Task: estimate the GGA-PBEsol result for Cu substituting for Au in In2Au2Sn [P-3m1] (1 in 12).
Answer: average DOS within approximately ±0.4 eV of the Fermi level 0.412 states/eV per atom

Task: estimate the HSE06 result for Ir4Ti4LuGd [Cmmm, orthorhombic].
Answer: net spin moment 0.9 μ_B/atom

Q: What does HISS give for a (001) thin film of TiErGe (t ≈ 8 Å, outermost Er atoms replaced with Y)?
A: The computed energy band gap is 0.0 eV.

Q: What does GGA-PBEsol give for Al2O3 [P21/c, monoclinic]?
A: The V/N is 10 Å^3/atom.
Measurements on Al2O3 (R-3c) find a volume of 8.47 Å³/atom (diffraction).

Q: What does HSE06 give for bcc Fe [Im-3m, cubic]?
A: The computed energy band gap is 0.0 eV.
Measurements on it find a band gap of 0 eV (a metal, no gap).

Q: What does r²SCAN give for AcCN2F (010) [P21/m, monoclinic] (slab thickness = 6.2 Å)?
A: The mean NN distance is 1.687 Å, the slab thickness d between the centres of the outermost atoms is 5.198 Å and the minimum atomic pair distance r_min is 1.222 Å.

Q: What does GGA-PBEsol give for ordered Cd0.4Zn0.6Te0.3S0.1Se0.6 [Pm, monoclinic]?
A: The V/N is 26 Å^3/atom.

Q: What does GGA-PBEsol give for ordered Hf0.25Zr0.75IrNi [Cm, monoclinic]?
A: The formation energy per atom is -0.6 eV per atom.

Q: What does LDA give for LiNaTe (010) [Pnma, orthorhombic] (slab thickness = 6.8 Å)?
A: The electron affinity is 3.0 eV.

Task: estimate the vdW-DF2 result for a 2D form of Sb3AsSe6 [P21/m, monoclinic] (2-layer stack).
Answer: average electron effective mass 0.22 m_0

Q: What does HSE06 give for Al4Ni (110) [I4/mmm, tetragonal] (slab thickness = 3.9 Å) (remark: doubtful: it includes the strain energy of another functional's geometry)?
A: The surface energy σ is 1.4 J/m2.

Task: estimate the SevenNet-0 (machine-learned potential) result for CuCsF3 (100) [P4/mbm, tetragonal] (slab thickness = 9.7 Å).
Answer: surface energy σ 0.2 J/m2

Q: What does r²SCAN give for BiAuSr [F-43m, cubic]?
A: The incompressibility is 50 GPa.

Q: What does HSE06 give for TaRuB [Pmma]?
A: The average DOS within approximately ±0.4 eV of the Fermi level is 0.395 states/eV per atom.

Task: estimate the r²SCAN result for a (010) thin film of AuYSrSe3 (thickness t ≈ 8 Å (ordered-cell indices), Te substitution at the outermost Se sites).
Answer: electron affinity 3.9 eV

Q: What does HSE06 give for Au3Lu (100) [Pmmn, orthorhombic] (slab thickness = 9.8 Å) (remark: doubtful)?
A: The average DOS within approximately ±0.2 eV of the Fermi level is 0.317 states/eV per atom.

Task: estimate the GGA-PBEsol result for indium-site tin (SnIn) (next to 3 As and 1 Sb) in Al2InAs2Sb [Pm, monoclinic] (1/4 substitution) (remark: doubtful).
Answer: substitutional energy 0.8 eV

Q: What does HSE06 give for a neutral As-on-Au antisite in AuSnAs [P1] (36-atom cell)?
A: The computed E_LUMO − E_HOMO is 0.130 eV.

Q: What does HSE06 give for aluminum-site silicon (SiAl) in ordered In0.6Al0.4P [C2/m, monoclinic] (1/6 substitution) (remark: doubtful: the cells may differ in a second way, such as a distortion that only some of them made, so their differences needn't come from the stated change)?
A: The average DOS within approximately ±0.4 eV of the Fermi level is 0.175 states/eV per atom.

Q: What does HSE06 give for Pt2YMg4 (001) [P42/mnm, tetragonal] (slab thickness = 6.7 Å)?
A: The computed energy band gap is 0.0 eV.

Task: estimate the HSE06 result for NiIr2O6 (001) [P42/mnm, tetragonal] (slab thickness = 4.6 Å) (remark: doubtful: it includes the strain energy of another functional's geometry).
Answer: surface energy σ 2.9 J/m2

Q: What does r²SCAN give for Al3Ga4Ag (010) [C2/m, monoclinic] (slab thickness = 5.8 Å)?
A: The average DOS within approximately ±0.2 eV of the Fermi level is 0.357 states/eV per atom.

Task: estimate the r2SCAN+D3(BJ) result for CsIrS2 [P63/mmc].
Answer: V/N 22 Å^3/atom

Task: estimate the BEEF-vdW result for AlGa2Y6 (10-10) [P-62m, hexagonal] (slab thickness = 13.5 Å) (remark: doubtful: it includes the strain energy of another functional's geometry).
Answer: surface energy σ 1.0 J/m2